Simulation summary

When Mn3Ge [Pm-3m] is calculated with revTPSS, the DOS within ~0.2 eV of EF is 1.177 states/eV per atom, the ⟨vF⟩ is 1.814 10⁵ m/s, the spin polarization around the Fermi energy is 14.45 % and the highest spin magnetic moment among all atomic sites is 1.921 Bohr magnetons. Experiment gives it an ordered moment of 0.87 μB (powder, for Mn, saturation magnetisation per Mn).